First-principles data

| Crystal | Symmetry | Case | Functional | Remark | Result | measured |
|---|---|---|---|---|---|---|
| Li2GaBS4 | I-4 | - | PBEsol+D3(BJ) | - | heat of formation -1.03 eV atom⁻¹ | - |
| SnRuGe | F-43m | - | PET-OMat-S (machine-learned potential) | - | lowest Γ-point phonon frequency excluding acoustic modes (imaginary reported as negative) 126.8 1/cm | - |
| TiAl | P63/mmc | - | LDA | - | D(E) averaged from about 0.2 eV below to about 0.2 eV above EF 1.116 states/eV per atom; mean Fermi velocity ⟨vF⟩ 3.193 10⁵ m/s | - |
| Cu2SSe3SiSr | P1 | - | HSE | - | computed band gap 2.30 eV | - |
| Ra2SrBr6 | P-62m | - | r²SCAN | - | lowest Γ-point phonon frequency excluding acoustic modes (imaginary reported as negative) 42.42 1/cm; mean high-frequency relative permittivity 3.427; directionally averaged long-wavelength refractive index 1.851; linear birefringence (e-ray index minus o-ray index) -0.030 | - |
| BeCdSe2 | I-42d | - | GGA-PBEsol | - | heat of formation -0.66 eV atom⁻¹ | - |
| SiSe2 (silicon diselenide) | Cc | - | PET-OMAD-S (machine-learned potential) | without LO-TO splitting | ω_max(Γ) 456 1/cm | SiSe2 (bulk chain structure of edge-sharing tetrahedra, Ibam): highest zone-centre phonon 515 cm⁻¹ (Raman) |
| Cs6OTe2 | P-3m1 | - | SOGGA11-X | - | computed band gap 3.72 eV | - |
| O3PbSn | R3 | - | LDA | - | mean high-frequency relative permittivity 5.256; directionally averaged long-wavelength refractive index 2.293 | - |
| Cs2CdS2 | Ibam | +1.6% biaxial strain in the (010) plane, other dimensions held | GGA-PBEsol | - | εs 10.5 | - |
| S5TeW3 | Cm | - | DD-PBE0 | - | computed band gap 1.25 eV | - |
| Al2MoN4V | P3m1 | - | PBEsol+DMFT | - | computed band gap 0.00 eV | - |
| BiCuRb2 | Cmcm | - | r²SCAN | - | computed minimum direct band gap 1.034 eV | - |
| HfO8Sn3 | Pmmm | - | HSE | - | computed minimum direct band gap 3.409 eV | - |
| LiSSeTl | I2_12_12_1 | - | GW (G0W0 from HSE06) | - | computed band gap 2.31 eV | - |
| GeSi | P-3m1 | - | LDA | doubtful: the gap is so narrow that the bands may be crossed or inverted | computed minimum direct band gap 0.080 eV | - |